Simulation summary

AgBGe4N4 (P-43m) by HSE06 (remark: without LO-TO splitting) => top zone-centre optical mode 1093 cm^-1
Tl2VSCl5 (I4mm, #107), +3% biaxial strain in the (001) plane, other dimensions held by r²SCAN => E(ε) − E(0) 5.012 meV per atom, avg. in-plane stress (+ = tension) 1.147 GPa
MnFePd2Ni4 (P4/mmm, #123) by PET-OMat-S (machine-learned potential) => K_0 168 GPa
CdSiN2 (I-42d, #122), +2.4% biaxial strain in the (001) plane by HSE06 => V/N 11.9 A^3/atom
diphosphorus trisulfide (Pnma, #62) by HSE06+D3(BJ) (remark: doubtful) => optical reflectivity at a wavelength of 589 nm 38.08 %, index of refraction n for 589 nm light 4.178, extinction coefficient at 589 nm 0.425
RuPdNi2B2 (Fmm2, #42) by SevenNet-0 (machine-learned potential) (remark: without LO-TO splitting) => top zone-centre optical mode 371 cm^-1
Sn2PtS4Se2 (C2/m, #12) by HSE06+D3(BJ) (remark: doubtful) => directional harmonic mean hole mass ⟨1/m_h*⟩⁻¹ 0.448 m₀
In4AlP3As2 (I-4m2, #119) by GGA-PBEsol => directional harmonic mean hole mass ⟨1/m_h*⟩⁻¹ 0.112 m₀, G_H 32.30 GPa, VRH Young's modulus 83.18 GPa, elastic stiffness c11 115.9 GPa, elastic stiffness c12 29.57 GPa
WMoN2 (P-6m2, #187) by GGA-PBEsol => ΔE_f -0.41 eV/atom
Gd3Ga5O12 garnet by r²SCAN => G_H 86.61 GPa, VRH Young's modulus 222.8 GPa, elastic stiffness c11 284.4 GPa, elastic stiffness c12 118.2 GPa, elastic stiffness c44 89.02 GPa, maximum atom-resolved spin moment 6.937 μ_B; vs experiment: shear modulus 88.25 GPa (garnet, single crystal, 298 K, Hill average of single-crystal constants, adiabatic, ultrasonic pulse), Young's modulus 225 GPa (garnet, single crystal, average from measured elastic constants, Brillouin scattering), C11 287.03 GPa (garnet, single crystal, 293 K), C12 116.01 GPa (garnet, single crystal, 293 K), C44 90.4 GPa (garnet)
wurtzite BP (P63mc), +6.75% shear strain between [1-100] and [11-20] by r²SCAN => directional harmonic mean hole mass ⟨1/m_h*⟩⁻¹ 0.340 m₀, E(ε) − E(0) 30.90 meV per atom, shear stress τ 12.58 GPa
SnGe4S3Te2 (R3m, #160), +0.8% biaxial strain in the (0001) plane by r²SCAN => calculated direct gap E_g,dir 0.706 eV
C4H5N3O2 (P1), at 4 GPa by r2SCAN+D3(BJ) => V/N 7.9 A^3/atom; vs experiment: C4H5N3O2 (P1) at ambient pressure: volume 9.69 Å³/atom (105 K, diffraction)
RhCo3Ni2Ga6 (I4/mmm, #139) by r²SCAN => density of states within about 0.4 eV of the Fermi energy 0.342 states/eV per atom, spin polarization P close to the Fermi level 10.56 %, maximum atom-resolved spin moment 1.162 μ_B
Ti2W3Ni (C2, #5) by r²SCAN => minimum distance from Ti to its nearest neighbors 2.612 angstrom, maximum first-shell Ti–neighbour separation r_max 3.044 angstrom
Ti4W5 (P-3m1, #164) by EAM (force field) => frequency of the lowest Γ-point optical mode (negative values denote imaginary frequencies) 102.4 cm^-1
Ge3Si2C (P3m1, #156), +3% shear strain between [11-20] and [0001] by r2SCAN+rVV10 => calculated bandgap energy 0.00 eV
C2HgN2 (I-42d, #122), +4.5% shear strain between [110] and [001] by rev-vdW-DF2 (remark: doubtful: it relaxed to a cell whose proportions differ from the given one's by over 8%) => calculated direct gap E_g,dir 4.581 eV
Ni2SnSb (P-6m2, #187), +2.25% biaxial strain in the (11-20) plane by LDA => calculated bandgap energy 0.00 eV
C7H5Br2NO2 (P-1, #2), at 1 GPa by r2SCAN+D3(BJ) => V/N 11.3 A^3/atom; vs experiment: C7H5Br2NO2 (P-1) at ambient pressure: volume 12.35 Å³/atom (293 K, diffraction)
W8Pt (I4/mmm, #139) by r²SCAN => ρ_calc 19.31 g cm⁻³, average nearest-neighbour interatomic distance 2.713 angstrom, cell parameter a 9.430 angstrom, unit-cell parameter c 3.222 angstrom, ⟨d⟩ from the W site to its 14 NNs 2.925 angstrom
Fe8InGaAl6 (Fmmm, #69), spins ferromagnetic by BEEF-vdW => net spin moment 0.35 Bohr magnetons per atom
Nb3Fe2Ni (I4/mmm, #139), on the lattice of Hf3Fe2Ni by GGA-PBEsol => density of states within about 0.4 eV of the Fermi energy 1.161 states/eV per atom, spin polarization P close to the Fermi level 24.98 %, maximum atom-resolved spin moment 1.443 μ_B
Cu3AsCl3 (Pm, #6) by GGA-PBEsol => ΔE_f -0.34 eV/atom